First-principles data

| Compound | Space group | Method | Remark | top zone-centre optical mode [cm^-1] | experiment |
|---|---|---|---|---|---|
| magnesium manganese vanadium oxide Mg$_{14}$MnVO$_{16}$ | P4/mmm, #123 | r2SCAN+U | without LO-TO splitting | 635 | - |
| Fe2GeO4 | I41/a | r2SCAN+U | without LO-TO splitting | 739 | Fe2GeO4 (Fd-3m): highest zone-centre phonon 756 cm⁻¹ (Raman) |
| zinc aluminum sulfide ZnAl$_{4}$S$_{7}$ | Pmn2$_{1}$, #31 | r2SCAN+rVV10 | without LO-TO splitting | 535 | - |
| lanthanum titanium oxide La$_{2}$Ti$_{3}$O$_{9}$ | C2/m, #12 | DFT (r2SCAN) | has imaginary modes; without LO-TO splitting | 861 | - |
| ordered In$_{0.5}$Al$_{0.5}$Te | I$\bar{4}$2d, #122 | r2SCAN+rVV10 | has imaginary modes; without LO-TO splitting | 331 | - |
| In(NH$_{3}$)(NH$_{2}$)F$_{2}$ | P2$_{1}$/c, #14 | r2SCAN+rVV10 | without LO-TO splitting | 3508 | - |
| yttrium copper tin sulfide Y$_{3}$CuSnS$_{7}$ | P6$_{3}$, #173 | DFT (r2SCAN) | without LO-TO splitting | 388 | - |
| scandium indium oxide ScInO$_{3}$ | Pnma, #62 | DFT (r2SCAN) | has imaginary modes; without LO-TO splitting | 663 | - |
| strontium uranium sulfide Sr3US6 | R-3c | r2SCAN+rVV10 | without LO-TO splitting | 377 | - |
| BaSnF6 (barium hexafluorostannate) | Cmme | DFT (r2SCAN) | has imaginary modes; without LO-TO splitting | 550 | - |
| KNH$_{2}$ (potassamide) | P2$_{1}$/m, #11 | r2SCAN+rVV10 | without LO-TO splitting | 3434 | highest zone-centre phonon 3253 cm⁻¹ (powder, 295 K, ATR FT-IR) |
| Bi3AlO6 | Cmc21 | DFT (r2SCAN) | has imaginary modes; without LO-TO splitting | 752 | - |